Simulation summary

We ran PET-MAD-S 1.6 (machine-learned potential) on NiAs-type SnCu (space group P63/mmc) (-1% biaxial strain in the (0001) plane) and found that its volume per atom is 18 Å3/atom. In experiments on unstrained SnCu (P63/mmc), the volume is 19.33 Å³/atom (diffraction).
We ran PET-OMat-S (machine-learned potential) on AgCu3 (space group Cmmm) and found that its volume per atom is 13 Å3/atom.
We ran hybrid DFT (HSE06) on CdSn2Se2Te (space group P3m1) (+1.5% biaxial strain in the (0001) plane) and found that its volume per atom is 28 Å3/atom.
When SnGeSeTe (space group P21/m) is calculated with DFT-LDA, the volume per atom is 26 Å3/atom.
When GaBiF6 (space group R-3) is calculated with PET-MAD-S 1.6 (machine-learned potential), the volume per atom is 14 Å3/atom.
We ran rMS-RPBEl on TaAg3Se4 (space group P-43m) and found that its volume per atom is 31 Å3/atom.
When Al4AsS3 (space group I4/mmm) is calculated with HSEsol, the volume per atom is 17 Å3/atom.
We ran HSEsol on Cd3Zn2Te5 (space group R3m) (+1.5% uniaxial strain along [11-20]) and found that its volume per atom is 32 Å3/atom.
When Ga2Ag3Ca (space group Cmmm) is calculated with DFT (r2SCAN), the volume per atom is 20 Å3/atom.
When Cd2MgS2Se (space group Imm2) is calculated with hybrid DFT (HSE06), the volume per atom is 26 Å3/atom.
We ran HISS+SOC on Co2TaSi2 (space group I4/mmm) and found that its volume per atom is 12 Å3/atom.
When ZnCu3 (space group P4/mmm) is calculated with HSE12, the volume per atom is 13 Å3/atom.